{"formula": "Sr2Ta2O7", "sg": "Cmcm", "case": "+2.25% shear strain between [100] and [001]", "lab value": "unstrained Sr2Ta2O7 (Cmcm): band gap 4.5 eV", "xc": "evGW0@r2SCAN", "calculated bandgap [eV]": 5.02}
{"formula": "mercury rhodium nickel carbide HgRh2NiC", "sg": "P4/mmm, #123", "xc": "DFT (LDA)", "lowest zone-centre optic mode frequency (negative when imaginary) [cm-1]": 86.66}
{"formula": "NiSb2", "sg": "Pnnm", "xc": "WC", "density of states within about 0.2 eV of the Fermi energy [states/eV per atom]": 0.433}
{"formula": "calcium cadmium oxide CaCdO2", "sg": "R-3m, #166", "xc": "DFT-r2SCAN", "mass density [g/cc]": 5.689, "mean NN distance [Å]": 2.375, "length of lattice vector a [Å]": 3.393, "unit-cell parameter c [Å]": 16.20, "average Ca-site bond length (6 nearest neighbors) [Å]": 2.372}
{"formula": "lanthanum gold fluoride LaAuF6", "sg": "Fm-3m, #225", "xc": "PBEsol+U", "density of states within about 0.2 eV of the Fermi energy [states/eV per atom]": 0.849}
{"formula": "Cd2MgHg2ZnS6", "sg": "Cm, #8", "case": "(001) biaxial strain, ε = -1%", "xc": "DFT-r2SCAN", "volume per atom [Å³/atom]": 23.9}
{"formula": "Sc6SiGeC2", "sg": "Fm-3m", "case": "+1.6% biaxial strain in the (001) plane, other dimensions held", "xc": "DFT-HSE06", "lowest zone-centre optic mode frequency (negative when imaginary) [cm-1]": 81.37}
{"formula": "Cs2Cd2OSe2", "sg": "C2/m, #12", "xc": "DFT-PBEsol", "mean high-frequency relative permittivity": 5.219, "directionally averaged long-wavelength refractive index": 2.285}
{"formula": "SnGe3", "sg": "P-4m2", "xc": "DFT-HSE06", "density of states within about 0.2 eV of the Fermi energy [states/eV per atom]": 0.015}
{"formula": "beryllium silver tin telluride BeAg2SnTe4", "sg": "I-42m, #121", "xc": "DFT (LDA)", "density of states within about 0.2 eV of the Fermi energy [states/eV per atom]": 0.209}
{"formula": "Ru-Pt compound RuPt", "sg": "Pmma, #51", "xc": "DFT (LDA)", "calculated bandgap [eV]": 0.00}
{"formula": "Tl2Ga2SSe3", "sg": "R3m, #160", "xc": "optB86b-vdW", "remark": "doubtful: the gap is so narrow that the bands may be crossed or inverted", "calculated bandgap [eV]": 0.10}
{"formula": "Ta-Rh compound TaRh", "sg": "P21/m, #11", "xc": "PBEsol+DMFT", "largest persistent d-electron local moment in the paramagnet [μ_B]": 0.000, "largest unscreened (instantaneous) d-shell local moment [μ_B]": 1.256, "mass enhancement m*/m": 1.037}
{"formula": "karrooite (MgTi2O5)", "sg": "Cmcm", "lab value": "volume 11.37 Å³/atom (diffraction)", "xc": "SevenNet-l3i5 (machine-learned potential)", "volume per atom [Å³/atom]": 11.7}
{"formula": "NiGaP", "sg": "F-43m", "xc": "MACE-MPA-0 (machine-learned potential)", "remark": "without LO-TO splitting", "ω_max(Γ) [cm-1]": 203}
{"formula": "SiC", "sg": "P-6m2, #187", "case": "under uniaxial strain of +0.5% in the [11-20] direction", "lab value": "unstrained SiC (3C (zinc blende), F-43m): highest zone-centre phonon 797.5 cm⁻¹ (292 K, FTIR reflectance)", "xc": "r2SCAN+rVV10", "remark": "without LO-TO splitting", "ω_max(Γ) [cm-1]": 1019}
{"formula": "CaPtPb2O6", "sg": "Cmmm", "xc": "optB88-vdW", "remark": "without LO-TO splitting", "ω_max(Γ) [cm-1]": 578}
{"formula": "TaMoCN", "sg": "Imm2, #44", "xc": "DFT (LDA)", "volume per atom [Å³/atom]": 10.3}
{"formula": "As4S3O", "sg": "P1, #1", "case": "(001) biaxial strain, ε = -1.5%", "xc": "PET-OMAD-S+D3(BJ) (machine-learned potential)", "strain energy per atom [meV atom⁻¹]": 2.466, "half-trace of the in-plane stress tensor (compression negative) [GPa]": -1.417}
{"formula": "Sc-Mo compound ScMo5", "sg": "P4/mmm, #123", "xc": "r2SCAN+D3(BJ)-ATM", "volume per atom [Å³/atom]": 16.3}
{"formula": "sodium iron sulfide NaFeS3", "sg": "R-3, #148", "case": "(0001) biaxial strain, ε = +1%", "xc": "DFT-r2SCAN", "strain perpendicular to the (0001) plane [%]": -0.940}
{"formula": "CsTlZrF6", "sg": "P312", "xc": "DFT-r2SCAN", "Hill shear modulus [GPa]": 4.62, "Hill-averaged Young's modulus [GPa]": 12.59, "isotropic Poisson ratio (VRH)": 0.364, "speed of sound (longitudinal, polycrystalline) [km/s]": 2.261, "polycrystalline shear wave velocity [km/s]": 1.047}
{"formula": "Mg5STe4", "sg": "Imm2, #44", "xc": "PET-OMAD-S (machine-learned potential)", "compression modulus [GPa]": 38}
{"formula": "CoPS", "sg": "Pmn21, #31", "case": "under uniaxial strain of +2% in the [100] direction", "lab value": "unstrained CoPS (pyrite-type derivative, tetragonal): band gap 0.4 eV (298 K)", "xc": "revTPSS", "calculated bandgap [eV]": 0.29}